DFT results

We ran HSE06 on LaEuAg2Cu2Ge4 (C222) and found that its density of states within about 0.2 eV of the Fermi energy is 0.233 states/eV per atom, its spin polarization near the Fermi level is 4.97 % and its highest spin moment of any atom is 6.934 μ_B.
Experimentally, AgGaSe2 (I-42d) has a volume of 24.42 Å³/atom (diffraction). When AGSe (Ibam) is calculated with rev-vdW-DF2, the V/N is 23.0 A^3/atom.
When CsTlAg2Br4 (I222) is calculated with PET-OMat-S (machine-learned potential), the V/N is 39.6 A^3/atom.
When Pb3SnMgTe5 (R3m) (-3% uniaxial strain along [11-20], other dimensions held) is calculated with r²SCAN, the avg. NN distance rNN is 3.113 Å, the minimum distance from Mg to its nearest neighbors is 2.965 Å and the largest Mg–ligand distance in the first coordination shell is 3.169 Å.
When C10H6N2O4 (P-1) (at 4.5 GPa) is calculated with PET-OMat-S+D3(BJ) (machine-learned potential) (remark: without LO-TO splitting), the highest optical phonon frequency at Γ is 3242 cm^-1.
We ran HISS+SOC on HfZr5O6 (P-62m) and found that its theoretical band gap Eg is 0.00 eV.
We ran r²SCAN on Cd5Mg3S7Te (Cm) and found that its ΔHf is -1.06 eV/atom.
When In4SeS (R-3m) (at 1 GPa) is calculated with HSE06, the density of states within about 0.4 eV of the Fermi energy is 0.301 states/eV per atom.